We ran r2SCAN meta-GGA on Ba4Cu3Zn (Pmm2) and found that its distance between nearest copper atoms is 2.47 Å, its first-neighbor distance r(Cu–Zn) is 2.51 Å, its first-neighbor distance r(Ba–Cu) is 3.24 Å and its first-neighbor distance r(Ba–Zn) is 3.38 Å. We ran r2SCAN+U on BiMnO4 (Cmmm) and found that its net magnetization is 0.00 μ_B/atom. We ran r2SCAN+rVV10 shifted to the HSE06 gap on Re$_{2}$O$_{13}$S$_{2}$ (No. 32) and found that its long-wavelength refractive index is 1.94, its optical dielectric constant is 3.78, its refractive index n (λ = 589 nm) is 2.01, its Δn(λ → ∞) is 0.123, its double refraction for 589 nm light is 0.142 and its Abbe value is 20. We ran r2SCAN meta-GGA on In$_{2}$AgMg$_{9}$ (No. 123) and found that its color coordinate L* is 93, its CIELAB a* is 2, its b* (CIELAB color) is 1 and its chroma (C*$_{ab}$) is 3. When AlKH$_{2}$ (No. 63) is calculated with r2SCAN meta-GGA, the first-neighbor distance r(Al–H) is 1.67 Å and the first-neighbor distance r(K–H) is 2.76 Å. When ZnYAsO (No. 166) is calculated with HSE06 hybrid DFT, the calculated minimum direct band gap is 1.55 eV and the calculated band gap including spin-orbit coupling is 1.38 eV. Measurements on ZnYAsO (P4/nmm) find a band gap of 1.9 eV (optical). When VTl$_{2}$I$_{2}$Br$_{4}$ (No. 71) is calculated with r2SCAN+U+rVV10 shifted to the HSE06 gap, the long-wavelength refractive index is 2.54, the optical dielectric constant is 6.47, the refractive index n (λ = 589 nm) is 2.78, the Δn(λ → ∞) is 0.139, the double refraction for 589 nm light is 1.010 and the photon energy at which the direct absorption coefficient reaches 1 μm⁻¹ is 1.35 eV. When Sn$_{2}$In$_{2}$La$_{5}$ (No. 64) is calculated with r2SCAN meta-GGA, the Fermi-level density of states is 0.90 per eV per atom. When InNaAs$_{2}$O$_{7}$ (No. 15) is calculated with r2SCAN meta-GGA, the effective mass of holes at 2° to the c-axis is 5.0 m_e and the valence-band hole effective mass at an angle of 2° to the reciprocal axis a* is 36 m_e. When Ga$_{5}$RhSc$_{6}$ (No. 65) is calculated with r2SCAN meta-GGA, the absorptive part of the interband relative permittivity at 3 eV is 15 and the absorptive part of the interband relative permittivity at 5 eV is 8.7. We ran r2SCAN meta-GGA on Pt$_{8}$SiB$_{2}$ (No. 12) and found that its Fermi-level density of states is 0.34 per eV per atom. When ordered Ba$_{1.5}$Sr$_{0.5}$Sn (No. 72) is calculated with r2SCAN shifted to the HSE06 gap, the calculated optical absorption onset relative to E$_{g}$ is 0.04 eV, the photon energy at which the direct absorption coefficient reaches 10 μm⁻¹ is 1.37 eV, the coefficient of direct absorption for 589 nm light is 65 per μm and the ideal solar cell efficiency for a 0.5 μm thick absorber with direct absorption only is 8.1 %. We ran r2SCAN meta-GGA on Ga$_{3}$Pt$_{4}$CrSr$_{2}$ (No. 115) and found that its n(Ga 4p) per atom summed over filled states is 2.4 and its centre of gravity of the occupied Ga 4p states with respect to the Fermi energy is -3.37 eV. We ran r2SCAN + SOC on calcium silicon nitride (No. 33) and found that its spin splitting of the valence band is 0.00 meV and its spin splitting Δ$_{CB}$ is 6 meV. We ran r2SCAN+rVV10 on Ga$_{2}$ZnCl$_{6}$ (No. 15) and found that its first-neighbor distance r(Ga–Cl) is 2.15 Å and its first-neighbor distance r(Zn–Cl) is 2.29 Å. When AuBa$_{6}$P$_{2}$N (No. 14) is calculated with r2SCAN+rVV10, the plasma frequency ω$_{p}$ is 0.69 eV, the Fermi-surface rms average of v$_{F}$ is 2.03 ×10⁵ m/s, the ρ·λ is 218 ×10⁻¹⁶ Ω m², the ω$_{p}$,min is 0.38 eV, the largest principal value of ω$_{p}$ is 1.01 eV and the product of bulk resistivity and mean free path (ρ$_{0λ}$) along the optimal axis is 109 ×10⁻¹⁶ Ω m².